PBEsol predicts that NbTiCSi [R3m] has an electronic density of states near the Fermi level (within about 0.2 eV) of 0.588 states/eV per atom and an average Fermi velocity of 4.270 10⁵ m/s.
PET-OMat-S (machine-learned potential) gives Al3CuIr [P3m1] a bulk modulus B_0 of 132 GPa.
PBE+U gives ScGdS3 [Pnma] a unit-cell parameter a of 7.079 Å, a b lattice parameter of 9.558 Å and a unit cell dimension c of 6.437 Å. Measurements on it find a = 7.036, b = 9.457, c = 6.383 Å (diffraction, on the paper's own axes).
MACE-MPA-0 (machine-learned potential) gives HgCdSeTe [P3m1] a shear modulus (VRH average) of 12.70 GPa, a VRH Young's modulus of 34.10 GPa, an elastic constant C11 of 55.51 GPa, an elastic constant C12 of 31.54 GPa, an elastic constant C13 of 22.87 GPa and an elastic constant C33 of 59.57 GPa.
EAM (force field) gives Al4CuZr [Cmme] (remark: doubtful: it relaxed to a cell whose proportions differ from the given one's by over 8%; without LO-TO splitting) a highest Γ-point phonon frequency of 296 cm-1.
PBEsol gives Ni4PdPtFe2 [Pmmm] (-2% biaxial strain parallel to (001)) an atomic volume of 11.7 Å^3/atom.
SevenNet-0 (machine-learned potential) predicts that Si4C3Ge [Cm] has an atomic volume of 13.1 Å^3/atom.
r²SCAN gives CoRh2O4 [Fd-3m] a largest single-site spin moment (m_max) of 2.580 μB. In experiments on it, the ordered moment is 3.11 μB (for Co, at 4 K, by neutron diffraction, on a powder).
LDA predicts that RuPdAl2 [P4/mmm] has a Fermi-level density of states of 0.202 states/eV per atom and an average Fermi velocity of 7.732 10⁵ m/s.
PBE+D3(BJ) gives O1-NiO2 [P-3m1] (remark: doubtful) a unit cell dimension c of 4.394 Å.
revPBE+D3(BJ) gives CsSrI3 [P1] (remark: doubtful) a hole effective mass (harmonic mean over directions) of 1.611 m0.
PBE gives WHfN2 [P-6m2] (under uniaxial strain of -2.4% in the [0001] direction) a unit-cell parameter a of 2.986 Å, a unit cell dimension c of 5.615 Å, a ρ_calc of 14.95 g/cm3, an average nearest-neighbor distance of 2.190 Å, a minimum distance from N to its nearest neighbors of 2.154 Å and a longest N bond length in the first coordination shell of 2.584 Å.
PET-OMat-S (machine-learned potential) predicts that In4Al4Sb5As3 [P3m1] has a shear modulus (VRH average) of 22.49 GPa, a VRH Young's modulus of 58.05 GPa, an elastic constant C11 of 76.38 GPa, an elastic constant C12 of 33.30 GPa, an elastic constant C13 of 26.22 GPa and an elastic constant C33 of 91.51 GPa.
PBE predicts that SnHfGeSi3N8 [Pm] (at 4.5 gigapascals) has a unit-cell parameter a of 7.883 Å, a b lattice parameter of 3.089 Å, a unit cell dimension c of 7.945 Å, a ρ_calc of 5.391 g/cm3, an average nearest-neighbor distance of 1.797 Å and a minimum distance from N to its nearest neighbors of 1.691 Å.
r²SCAN predicts that HfTi4N5 [C2/m] has an electronic density of states near the Fermi level (within about 0.2 eV) of 0.394 states/eV per atom.
GW (G0W0 from PBE) predicts that Al2Ga2PAs3 [P-4m2] (+1% biaxial strain parallel to (001)) has a calculated bandgap of 1.74 eV.
PBEsol predicts that In4ZnCdO8 [F-43m] (uniaxial strain ∥ [001]: +1.5%, transverse dimensions constant) has an energy difference ΔE with respect to the unstrained lattice of 1.840 meV atom⁻¹ and a uniaxial stress (tension positive) of 2.748 GPa.
PBEsol gives Bi3Y5 [P6_3/mcm] an electronic density of states near the Fermi level (within about 0.4 eV) of 0.762 states/eV per atom.
LDA gives LiMgPtSn [F-43m] a bulk modulus B_0 of 104 GPa.
LDA predicts that Nb2Cr2C3Si [P3m1] (-1% biaxial strain parallel to (0001)) has an atomic volume of 10.5 Å^3/atom.
PET-OMAD-S (machine-learned potential) predicts that TiMo3C4 [C2/m] (-1% biaxial strain in the (001) plane) has an energy difference ΔE with respect to the unstrained lattice of 3.778 meV atom⁻¹ and a direction-averaged in-plane stress σ_ip (positive for tension) of -6.059 GPa.
GFN1-xTB (tight binding) gives Al3GaIn3As7 [R3m] an atomic volume of 24.2 Å^3/atom.
LDA predicts that a freestanding sheet of CdI2 has a hole effective mass (harmonic mean over directions) of 0.781 m0 and a mean in-plane stiffness (2D Young's modulus) of 28.18 N/m.
PBE predicts that HfTiZr2S8 [C2/m] has an atomic volume of 22.8 Å^3/atom.